Calculated properties

According to DFT-r2SCAN, F6 K2 La1 Rb1 [#146] has a distance to the next valence band of 0.00 eV.

According to DFT-r2SCAN, Co1 In2 [#123] has a volume of 19.5 Å³/atom. In experiments on Co1 In2 (Fddd), the volume is 18.46 Å³/atom (diffraction).

At the DFT-r2SCAN level, Bi3 Ti2 Zr3 [#193] shows an electrons per atom (filled shells, Zr 4d) of 3.2, a band centre from the Fermi level (filled shells, Zr 4d) of -1.87 eV, an electrons per atom (filled shells, Ti 3d) of 3.1, a band centre from the Fermi level (filled shells, Ti 3d) of -1.52 eV, an electrons per atom (filled shells, Bi 6s) of 1.6 and a band centre from the Fermi level (filled shells, Bi 6s) of -12.12 eV.

According to DFT-r2SCAN, VPd6In [P4/mmm] has a log moment slope with log volume of 1.82 and a hydrostatic bulk modulus of 171 GPa.